* C2PSeZr4 in P-6m2, constrained to the Ti4C2PSe lattice: DFT (r2SCAN) mean distance to the nearest neighbour 2.284 Å, mean distance from the Zr site to its 3 nearest neighbours 2.207 Å
* FeHO3Sr2 in Immm: rMS-RPBEl computed band gap 0.0 eV
* InSbTe3 in P3m1: r2SCAN+SOC (remark: doubtful: it includes the strain energy of another functional's geometry) energy of formation -0.3 eV per atom
* InLiNbRh in F-43m: MS0 mean electron mass 0.34 electron masses
* CoNi4Al5 in P3m1, at 4 GPa: DFT-LDA net moment 0.1 μB per atom
* CdHg3P8Pb2Si2 in C2: DFT (PBEsol) energy of formation 0.0 eV per atom
* YRu3B2 in P6/mmm, on the lattice of URu3B2: PBEsol+SOC computed band gap 0.0 eV [expt.: unstrained YRu3B2 (P6/mmm): band gap = 0 eV (a metal, no gap)]
* C2F2O4Xe in C2/m, under 1.5 GPa pressure: HSE06+D3(BJ) lowest optical phonon at the zone centre (negative if imaginary) 63.97 cm⁻¹
* Cl2OSe in P2_1/m, under 1 GPa pressure: r2SCAN+D3(BJ) computed band gap 3.0 eV
* C3H3ClN2O3 in P21/m: HSE12+SOC computed smallest direct gap 4.655 eV, hole mass (harmonic mean over directions) 3.101 m_e
* Al4Co2Ir3Rh in Amm2: DFT (PBEsol) density of states within about 0.2 eV of the Fermi level 0.740 states/eV per atom
* V5W3Pd4 in I4mm, I4mm order with 67% unlike pairs: PET-OMat-S (machine-learned potential) energy of formation -0.1 eV per atom